{"formula": "tetragonal CsPb2Cl5", "sg": "I4/mcm", "experiment": "optical gap 4.27 eV (from a direct Tauc plot, at an unstated temperature, by optical absorption, on a thin single-crystal plate)", "xc": "DFT-HSE06", "computed bandgap [eV]": 4.82}
{"formula": "tetragonal PdLa₂BaO₅", "sg": "P4/mbm, tetragonal", "xc": "DFT-HSE06", "computed bandgap [eV]": 4.27}
{"formula": "high-k/metal gate stack (TiC, 2.1 nm HfO₂, 0.5 nm SiO₂ IL) with 3 Zr at the cap plane, 3 atom(s) missing from the O plane, 4 missing from the contact plane and 2 N + 1 O present in the second plane", "xc": "r²SCAN", "gate-source threshold voltage [V]": 0.105, "log10(J_G) [A/cm²]": -3.18, "effective metal work function [eV]": 4.30}
{"formula": "cubic PbCdLi₂", "sg": "F4̄3m, cubic", "xc": "DFT-r2SCAN", "ΔE_f [eV per atom]": -0.30}